Benchmark for Rb2PdH4 (P42/mnm)

### Volume
| source | value | notes |
|---|---|---|
| expt. | 20.60 Å³/atom | diffraction |
| SevenNet-l3i5 (machine-learned potential) | 21.69 Å³/atom | calculated |
| optB86b-vdW | 20.4 Å³/atom | calculated |
| MACE-MPA-0 (machine-learned potential) | 21.3 Å³/atom | calculated |
| mBEEF | 21.95 Å³/atom | calculated |
| PET-OMAD-S (machine-learned potential) | 20.39 Å³/atom | calculated |
| PBEsol | 20.42 Å³/atom | calculated |
| BLYP | 22.99 Å³/atom | calculated |
| HSE06 | 21.48 Å³/atom | calculated |
| r2SCAN+D3(BJ) | 20.38 Å³/atom | calculated |
| r2SCAN | 21.05 Å³/atom | calculated |
| PBE | 21.85 Å³/atom | calculated |

### Lattice constant c
| source | value | notes |
|---|---|---|
| expt. | 8.495 Å | diffraction |
| r2SCAN | 8.557 Å | calculated |
| HSE06 | 8.674 Å | calculated |

### Lattice constant a
| source | value | notes |
|---|---|---|
| expt. | 5.827 Å | diffraction |
| r2SCAN | 5.863 Å | calculated |
| HSE06 | 5.891 Å | calculated |